Crystal	Symmetry	System	Functional	Remark	Result	lab value
tetragonal CoGa5Y	P4/mmm, no. 123	-	r²SCAN	without LO-TO splitting	highest zone-center phonon 258 cm⁻¹	-
cubic O6PbSr2Zr	Fm-3m, no. 225	-	r²SCAN	-	shear modulus (Hill average) 78.16 GPa; Young's modulus (Hill average) 199.7 GPa; elastic constant C11 285.9 GPa; elastic constant C12 81.61 GPa; elastic constant C44 65.28 GPa	-
tetragonal ordered HgS0.6Se0.4	I-4m2, no. 119	-	LDA	-	bulk modulus 62 GPa	-
tetragonal AlRh2	I4/mmm, no. 139	-	r²SCAN	-	lowest optical phonon at the zone centre (negative if imaginary) 119.8 cm⁻¹	-
tetragonal B2Ir2Zn	I4/mmm, no. 139	-	SevenNet-l3i5 (machine-learned potential)	doubtful: it relaxed to a cell whose proportions differ from the given one's by over 8%	volume 11.8 Å³ per atom	volume 11.08 Å³/atom (diffraction)
tetragonal ordered Sn0.2Si0.3Ge0.5	I-4m2, no. 119	-	PBEsol	doubtful: the gap is so narrow that the bands may be crossed or inverted	calculated smallest direct gap 0.045 eV	-
Cu2InGaTe4	I-4	+3% uniaxial strain along [001], other dimensions held	PBEsol	doubtful	energy relative to the unstrained cell 5.364 meV/atom	-
Hf2Se8TaZr	-	atomically thin sheet, uniaxially strained in-plane by +1%, normal to a shortest lattice vector	WC	-	density of states within about 0.2 eV of the Fermi level 0.312 states/eV per atom	-
CoPtPdNi	Cmmm	+1.5% uniaxial strain along [001]	SevenNet-l3i5 (machine-learned potential)	-	volume 13.6 Å³ per atom	-
hexagonal AgAuLi2Zn2	P-6m2, no. 187	-	SevenNet-l3i5 (machine-learned potential)	without LO-TO splitting	highest zone-center phonon 398 cm⁻¹	-
monoclinic Hf2N7Ti5	C2/m, no. 12	48% unlike-species pairs, C2/m ordering	PBE	-	density of states within about 0.4 eV of the Fermi level 0.430 states/eV per atom; energy relative to the C2/m order with 52% unlike pairs -1.670 meV/atom	-
orthorhombic GeO8Ti3	Cmmm, no. 65	+1.2% (010) biaxial strain	GFN1-xTB (tight binding)	-	volume 9.5 Å³ per atom	-
LiAsF6	R-3	-	PBEsol	doubtful	lattice constant a 5.072 Å	a = 5.016, c = 13.028 Å (powder XRD)
tetragonal calcium tungstate	I41/a, no. 88	under 6 GPa pressure	PBE	-	calculated band gap 4.08 eV	-
copper aluminate spinel	-	-	PBE	-	bulk modulus 184 GPa	-
WSnS4	-	sheet	PBEsol+SOC	doubtful	density of states within about 0.2 eV of the Fermi level 0.273 states/eV per atom	-
orthorhombic chromium diantimonide	Pnn2, no. 34	-	PBE	-	density of states within about 0.4 eV of the Fermi level 0.328 states/eV per atom; largest spin moment on one atom 2.320 μB	CrSb2 (phase not stated): ordered moment 1.94 μB (for Cr, 4 K, neutron diffraction)
cubic Be2Ge	Fm-3m, no. 225	+1.5% (110) biaxial strain	PBEsol	-	lowest optical phonon at the zone centre (negative if imaginary) 343.2 cm⁻¹	-
monoclinic Ge2Ni3PtSi2	Pm, no. 6	-	PBEsol	-	formation energy -0.51 eV per atom	-
PtPdGeSi	Cc	-	PBE	doubtful: it includes the strain energy of another functional's geometry	formation energy -0.52 eV per atom	-
hexagonal AlSb3Sc2	P-6m2, no. 187	-	PET-OMat-S (machine-learned potential)	without LO-TO splitting	highest zone-center phonon 251 cm⁻¹	-
Cd2SSe	P3m1	+2.25% biaxial strain in the (0001) plane, other dimensions held	PBEsol	-	mean distance to the nearest neighbour 2.590 Å; shortest distance from Cd to its first shell of neighbours 2.557 Å; longest distance from Cd to its first shell of neighbours 2.675 Å	-
triclinic HNaO7P2Zn	P-1, no. 2	+1.5% [100] uniaxial strain	PBE	doubtful	hole mass (harmonic mean over directions) 4.301 m_e	-
rock-salt ZrN	Fm-3m	-	RPBE	-	volume 12.4 Å³ per atom	volume 11.99 Å³/atom (diffraction)